crystal, symmetry, experimental value, functional, "sound velocity, longitudinal [km/s]", transverse speed of sound [km/s], ΘD [K]
V2CAs MAX phase, -, "Debye temperature = 444 K (211 MAX phase, calorimetric)", vdW-DF2, 6.87, 3.93, 554
CoPS3, C2/m, -, DFT-r2SCAN, 4.09, 2.39, 223
rock salt NaF, -, "longitudinal speed of sound = 5.666 km/s (isotropic speed), transverse speed of sound = 3.33 km/s (cubic, single crystal, 298 K), Debye temperature = 492 K (cubic, single crystal)", vdW-DF-cx, 5.60, 3.38, 474
Os2RbO6, Fd-3m, "Debye temperature = 230 K (beta-pyrochlore, powder, 1 K, calorimetric, specific heat)", revPBE, 5.84, 3.43, 457